First-principles data

r2SCAN gives tetragonal TaMoRh2 (P4/mmm, #123) (under 5 GPa) a volume of 14.8 Å³/atom. LDA gives K2TaNbO6 (Fm-3m) a volume of 12.3 Å³/atom. PET-OMAD-S (machine-learned potential) gives rhombohedral ZnPbSSe (R3m, #160) a volume of 21.6 Å³/atom. PET-OMat-S (machine-learned potential) gives cubic PdIn2 (Fm-3m, #225) a volume of 22.6 Å³/atom. r²SCAN0 predicts that Bi2S2Se (Immm) has a volume of 29.6 Å³/atom. r2SCAN predicts that hexagonal Hf2ScN (P63/mmc, #194) (biaxially strained by -3% in the (10-10) plane) has a volume of 16.8 Å³/atom. PET-OMat-S (machine-learned potential) gives orthorhombic PtPdGe2 (Pmn21, #31) (biaxially strained by +0.75% in the (001) plane) a volume of 16.9 Å³/atom. r2SCAN predicts that triclinic LaNa2BiS4 (P-1, #2) has a volume of 24.6 Å³/atom. PET-OMAD-S (machine-learned potential) predicts that cubic lithium orthoarsenate (P-43n, #218) (biaxially strained by -1.5% in the (001) plane) has a volume of 10.1 Å³/atom. PBEsol gives monoclinic Y4ZnPdAu2Al8 (Cm, #8) (-3% uniaxial deformation along [001]) a volume of 18.5 Å³/atom. r2SCAN gives orthorhombic aluminium tetraoxycarbide (Cmc21, #36) a volume of 12.4 Å³/atom. Experiment gives it a volume of 12.46 Å³/atom (diffraction). PBEsol predicts that trigonal KNiO6I (P312, #149) has a volume of 14.4 Å³/atom. PET-OMat-S (machine-learned potential) predicts that hexagonal Au5Pt (P-62m, #189) has a volume of 17.5 Å³/atom. GFN1-xTB (tight binding) gives rutile-type ruthenia a volume of 10.6 Å³/atom. Experiment gives RuO2 (P42/mnm) a volume of 10.46 Å³/atom (diffraction). r²SCAN+rVV10 predicts that trigonal CuGa2S4 (P-3m1, #164) has a volume of 19.6 Å³/atom. r2SCAN gives NdBi2O4Cl (P4/mmm) a volume of 17.4 Å³/atom. In experiments on it, the volume is 17.16 Å³/atom (diffraction).